DFT results

With vdW-DF2, we obtain for HfVW [No. 129] a DOS within ~0.2 eV of EF of 1.376 states/eV per atom.
Calculations on HfNi2Si2 [No. 139] (ε_[001] = +1%, uniaxial) with DFT (LDA) yield a DOS within ~0.2 eV of EF of 0.532 states/eV per atom, a strain-induced change in total energy of 0.655 meV per atom and an axial stress under uniaxial loading (tensile positive) of 1.759 GPa.
Calculations on NbW4 [No. 139] with DFT-HSE06 yield a DOS within ~0.2 eV of EF of 0.269 states/eV per atom.
Calculations on Mn2AlB2 MAB phase [Cmmm] (+2% uniaxial strain along [100]) with r2SCAN+rVV10 yield a DOS within ~0.2 eV of EF of 0.321 states/eV per atom, a degree of spin polarisation around EF of 53.46 %, a maximum local spin moment of 0.521 μ_B, a strain-induced change in total energy of 3.891 meV per atom and an axial stress under uniaxial loading (tensile positive) of 7.341 GPa. When unstrained Mn2AlB2 (Cmmm) is measured, the ordered moment is 0.71 μB (for Mn, 1.6 K, neutron powder diffraction).
Calculations on Cu4MnSe4 [No. 121] with DFT-r2SCAN yield a DOS within ~0.2 eV of EF of 0.461 states/eV per atom, a degree of spin polarisation around EF of 48.83 % and a maximum local spin moment of 3.876 μ_B.
Calculations on MoCu3 [No. 194] with DFT-PBEsol yield a DOS within ~0.2 eV of EF of 0.778 states/eV per atom.
With TM, we obtain for NbAgCo4 [F-43m] a DOS within ~0.2 eV of EF of 1.193 states/eV per atom, a degree of spin polarisation around EF of -53.58 % and a maximum local spin moment of 1.194 μ_B.
With SOGGA, we obtain for MgCd3S2Se2 [No. 166] a DOS within ~0.2 eV of EF of 0.066 states/eV per atom.